First-principles data

WC gives monoclinic Hg3SeTe3Zn in Pm, no. 6 (remark: doubtful: it includes the strain energy of another functional's geometry) a ΔH_f of -0.18 eV per atom.
LDA gives rhombohedral ordered InP0.6As0.4 in R3m, no. 160 (remark: doubtful: the gap is so narrow that the bands may be crossed or inverted) a calculated band gap E_g of 0.04 eV. When InP0.6As0.4 (alloy, F-43m) is measured, the band gap is 0.93 eV (film, 4 K, photoluminescence).
MACE-MPA-0 (machine-learned potential) predicts that rhombohedral HIrSSe in R3m, no. 160 has a G_VRH of 17.77 GPa, an isotropic Young's modulus in the Voigt–Reuss–Hill (VRH) scheme of 47.02 GPa, a C11 of 115.2 GPa, a C12 of 40.13 GPa, a C13 of 11.20 GPa and a C33 of 66.72 GPa.
LDA gives Ni2GaSi in P4/mmm (remark: doubtful: it includes the strain energy of another functional's geometry) a ΔH_f of -0.47 eV per atom.
r2SCAN gives B-O5V2 (+4.5% (010) biaxial strain, out-of-plane dimension fixed) an average nearest-neighbor distance ⟨d_NN⟩ of 1.689 Å, a shortest O–neighbor distance in the first coordination shell of 1.627 Å and a longest O–neighbour distance in the first coordination sphere of 1.821 Å.
SCAN gives Ba2AuCu in Fm-3m a N(E) within ~0.2 eV of E_F of 0.854 states/eV per atom.
LDA gives monoclinic HgPb2Se5Sn2 in Cm, no. 8 a calculated lowest direct bandgap of 0.445 eV.
HSE06 gives triclinic CuInSeSiTe3 in P1, no. 1 a calculated band gap E_g of 1.77 eV.